Calculated properties

[GFN1-xTB (tight binding)] Ge5Si3 (space group R3m), +2.25% uniaxial strain along [0001] (remark: doubtful: the gap is so narrow that the bands may be inverted): conduction-band effective mass = 0.27 m_e
[PBEsol] ilmenite-type NiMnO₃ (space group R3̄), -2.4% (112̄0) biaxial strain: total magnetic moment per atom = 0.2 Bohr magnetons per atom [lab value: unstrained NiMnO3 (R-3): saturation moment per atom = 0.152 μB (0 K)]
[AM05] vanadium nitride VN (space group Fm3̄m), lattice parameters set to NbN values: total magnetic moment per atom = 0.3 Bohr magnetons per atom
[r2SCAN] NbSSe (space group R3m): DOS within ~0.2 eV of E_F = 0.868 states/eV per atom, Fermi-surface average of v_F = 2.337 10⁵ m/s
[MACE-MPA-0 (machine-learned potential)] copper zinc tin selenide Cu₂ZnSnSe₄ (space group P4mm) (remark: doubtful: it includes the strain energy of another functional's geometry): ΔE_f = -0.1 eV atom⁻¹ [lab value: Cu2ZnSnSe4 (I-4): formation enthalpy = -392 kJ/mol (calorimetry of direct synthesis from the elements)]
[SCAN] vanadium niobium oxide VNbO₄ (space group P4̄m2), at a pressure of 6 GPa: calculated bandgap = 0.0 eV
[LDA] ordered PbSnS₁.₅Se₀.₅ (space group R3m) (remark: without LO-TO splitting): highest Γ-point phonon frequency = 233 cm^-1
[LDA] CaLi₂Si₂O₆ (space group R3̄): orientationally averaged effective hole mass (harmonic average) = 3.594 m_e
[PBE] sodium hafnium chloride Na₂Hf₃Cl₈ (space group R3̄m): mean atomic volume = 23 Å³/atom
[EAM (force field)] L10 CuNi: mean atomic volume = 11 Å³/atom
[PBEsol+D3(BJ)] zinc-blende BeS: calculated bandgap = 2.9 eV [lab value: band gap = 5.5 eV]
[MACE-MPA-0 (machine-learned potential)] rubidium yttrium titanium oxide RbYTiO₄ (space group I4mm): lowest q = 0 optical phonon frequency ν_opt (minus sign if imaginary) = -125.7 cm^-1
[PBE] lanthanum yttrium lutetium oxide La₂YLuO₆ (space group Pm), -1.6% (100) biaxial strain (remark: doubtful): conduction-band effective mass = 1.51 m_e
[PBEsol] CsGeCl₃ (space group R3m) (remark: doubtful): ε_∞ (isotropic average) = 5.625, directionally averaged long-wavelength refractive index = 2.372
[r2SCAN] tantalum titanium iridium oxide TaTi₂IrO₈ (space group Pmmm): ρ = 7.548 g/cm3, mean nearest-neighbour distance = 1.966 Å, unit-cell parameter a = 3.066 Å, lattice parameter b = 6.517 Å, cell length c = 6.571 Å, ⟨d_NN⟩ (Ir site, 6-fold coordination) = 2.040 Å
[PBEsol] cesium selenide Cs₂Se₃ (space group Cmc2₁): ρ = 4.641 g/cm3, mean nearest-neighbour distance = 2.851 Å, unit-cell parameter a = 7.742 Å, lattice parameter b = 11.56 Å, cell length c = 8.037 Å, d_avg (Se site to first-shell neighbours) = 2.398 Å [lab value: a = 8.015, b = 11.406, c = 8.282 Å (diffraction, on the paper's own axes)]